DFT (PBEsol) run on CsLiTa2O6 in Fm-3m (remark: without LO-TO splitting) finished: highest optical phonon frequency at Γ = 876 cm^-1
MACE-MPA-0 (machine-learned potential) run on IrRhPd2 in C2/m, monoclinic (remark: without LO-TO splitting) finished: highest optical phonon frequency at Γ = 211 cm^-1
PET-OMat-S (machine-learned potential) run on FePb2 in P42/mnm, tetragonal (remark: without LO-TO splitting) finished: highest optical phonon frequency at Γ = 231 cm^-1
PBE+D3(BJ) run on AsTaBr8 in P2/m, monoclinic, fixed SbTaBr8 cell (remark: without LO-TO splitting) finished: highest optical phonon frequency at Γ = 246 cm^-1
SevenNet-l3i5 (machine-learned potential) run on chalcopyrite copper gallium diselenide in I-42d, tetragonal, at 2 gigapascals (remark: without LO-TO splitting) finished: highest optical phonon frequency at Γ = 243 cm^-1; vs measured: CuGaSe2 (I-42d) at ambient pressure: highest zone-centre phonon 257 cm⁻¹ (polarised infrared reflectivity)
EAM (force field) run on W4CoAg in R-3m, rhombohedral (remark: doubtful: it relaxed to a cell whose proportions differ from the given one's by over 8%; without LO-TO splitting) finished: highest optical phonon frequency at Γ = 353 cm^-1
r2SCAN meta-GGA run on ordered Ta0.5Nb0.5P in Imm2, orthorhombic (remark: without LO-TO splitting) finished: highest optical phonon frequency at Γ = 400 cm^-1
DFT (PBEsol) run on Pb2SnSe3 in Immm, orthorhombic (remark: without LO-TO splitting) finished: highest optical phonon frequency at Γ = 134 cm^-1
DFT (PBEsol) run on barium diselenide in I4/mmm, tetragonal (remark: doubtful: it relaxed to a cell whose proportions differ from the given one's by over 8%; without LO-TO splitting) finished: highest optical phonon frequency at Γ = 271 cm^-1
DFT (PBEsol) run on tetragonal PTO in P4mm, tetragonal, at 7.5 gigapascals (remark: without LO-TO splitting) finished: highest optical phonon frequency at Γ = 593 cm^-1; vs measured: PbTiO3 (tetragonal, P4mm) at ambient pressure: highest zone-centre phonon 794 cm⁻¹ (single crystal, A1(LO3) mode, Raman)
PET-OMat-S (machine-learned potential) run on Mg3Sb2 in P-3m1, -1.6% uniaxial strain along [0001] (remark: without LO-TO splitting) finished: highest optical phonon frequency at Γ = 239 cm^-1
MACE-MPA-0 (machine-learned potential) run on AlTaN2O in Fmmm, orthorhombic (remark: without LO-TO splitting) finished: highest optical phonon frequency at Γ = 945 cm^-1